First-principles data

rhombohedral Al6C3N2 (R-3m), F substitutional on N (F_N), 1 out of 8 by r2SCAN+D4 -> theoretical widest gap near the Fermi level 0.325 eV, theoretical gap between filled and empty levels 0.325 eV
orthorhombic MoO3, Li substitutional on Mo (Li_Mo), dopant: Li, 12.5% by SCAN0 (remark: doubtful) -> theoretical widest gap near the Fermi level 2.591 eV; vs experimental value: undoped MoO3 (orthorhombic layered, Pnma): band gap = 3.0 eV
monoclinic Ca3N2 (C2/m) by DD-r2SCANH -> theoretical widest gap near the Fermi level 2.919 eV, theoretical gap between filled and empty levels 2.919 eV; vs experimental value: Ca3N2 (α, anti-bixbyite, Ia-3): band gap = 1.55 eV
monoclinic Ba2V3O9 (P21), W substitutional on vanadium (W_V) (site 2 of 3), 1 out of 6 by DFT (r2SCAN) -> theoretical widest gap near the Fermi level 1.722 eV, theoretical gap between filled and empty levels 0.000 eV
monoclinic CuAsO4 (C2/c) by GW (G₀W₀@r2SCAN) -> theoretical widest gap near the Fermi level 2.909 eV, theoretical gap between filled and empty levels 2.909 eV
CuMnGaS3 (P1) by hybrid DFT (HSE06) -> theoretical widest gap near the Fermi level 2.156 eV, theoretical gap between filled and empty levels 2.156 eV, largest spin moment on one atom 4.285 μB
triclinic CaGe2O5 by GW (G₀W₀@r2SCAN) -> theoretical widest gap near the Fermi level 5.246 eV, theoretical gap between filled and empty levels 5.246 eV
LiNb3O8 (Cm), Mg substituting for Li, 1 in 4 by DFT (r2SCAN) -> theoretical widest gap near the Fermi level 2.607 eV, theoretical gap between filled and empty levels 0.000 eV; vs experimental value: undoped LiNb3O8 (P21/c): band gap = 3.71 eV (powder, diffuse reflectance)
Zn2SSe (Pmc21) by r2SCAN0 -> theoretical widest gap near the Fermi level 3.678 eV, theoretical gap between filled and empty levels 3.678 eV
Cu4TiTe4 (I-42m), P substituting for Te, 1 in 16 by DFT (LDA) -> theoretical widest gap near the Fermi level 0.842 eV, theoretical gap between filled and empty levels 0.000 eV
trigonal GaB2P2Sb (P3m1), Si substitutional on P (Si_P) (next to 3 B and 1 Ga), 1 out of 8 by hybrid DFT (HSE06) -> theoretical widest gap near the Fermi level 0.690 eV, theoretical gap between filled and empty levels 0.000 eV
YWN3 (Pm), S substituting for N (site 2 of 3), 1 in 21 by DFT (PBEsol) -> theoretical widest gap near the Fermi level 0.414 eV, theoretical gap between filled and empty levels 0.000 eV
cubic K2MnCl6 (Fm-3m), S substitutional on Cl (S_Cl), 1 out of 24 by hybrid DFT (HSE06) (remark: doubtful) -> theoretical widest gap near the Fermi level 0.868 eV, theoretical gap between filled and empty levels 0.868 eV
Mg2Zn3S2Te3 (Cm), neutral Te vacancy (site 2 of 3), 30-atom cell by hybrid DFT (HSE06) -> theoretical widest gap near the Fermi level 1.357 eV, theoretical gap between filled and empty levels 1.357 eV
trigonal ordered Cs0.5Rb1.5KBi (P3m1) by LC-ωPBE -> theoretical widest gap near the Fermi level 4.326 eV, theoretical gap between filled and empty levels 4.326 eV
monoclinic CuAlSTe (Cc) by LDA+U -> theoretical widest gap near the Fermi level 1.747 eV, theoretical gap between filled and empty levels 1.747 eV
In7P6Sb (P1), Ge substituting for P (site 4 of 6), 1 in 12 by hybrid DFT (HSE06) -> theoretical widest gap near the Fermi level 0.597 eV, theoretical gap between filled and empty levels 0.000 eV
orthorhombic BeCdSe2 (Pna21), Bi substitutional on Se (Bi_Se) (site 1 of 2), 1 out of 16 by hybrid DFT (HSE06) -> theoretical widest gap near the Fermi level 1.092 eV, theoretical gap between filled and empty levels 0.754 eV, net spin moment of the cell 1 μB, largest spin moment on one atom 0.197 μB
tetragonal MgSeO4 (I-4), N substitutional on O (N_O), 1 out of 16 by hybrid DFT (HSE06) -> theoretical widest gap near the Fermi level 3.019 eV, theoretical gap between filled and empty levels 3.019 eV, net spin moment of the cell 1 μB, largest spin moment on one atom 0.636 μB
HgZn2Se2Te (P3m1), Al substituting for Zn (next to 4 Se), 1 in 8 by hybrid DFT (HSE06) -> theoretical widest gap near the Fermi level 0.694 eV, theoretical gap between filled and empty levels 0.000 eV
rhombohedral K3TaSeTe3 (R3m), Sb substitutional on Te (Sb_Te), 1 out of 12 by hybrid DFT (HSE06) -> theoretical widest gap near the Fermi level 0.981 eV, theoretical gap between filled and empty levels 0.730 eV, net spin moment of the cell 1 μB, largest spin moment on one atom 0.322 μB
Na2PdS2 (Cmc21), O substituting for S (5-fold site), 1 in 20 by hybrid DFT (HSE06) -> theoretical widest gap near the Fermi level 2.095 eV, theoretical gap between filled and empty levels 2.095 eV
orthorhombic Cd2SnO4 (Pbam), neutral Sn vacancy (V_Sn), 28 atoms/cell by hybrid DFT (HSE06) (remark: doubtful) -> theoretical widest gap near the Fermi level 0.710 eV
triclinic Lu2V2SeO7 (P1), dopants close together by DD-RSH-CAM -> theoretical widest gap near the Fermi level 3.259 eV, theoretical gap between filled and empty levels 3.259 eV, net spin moment of the cell 2 μB, largest spin moment on one atom 0.831 μB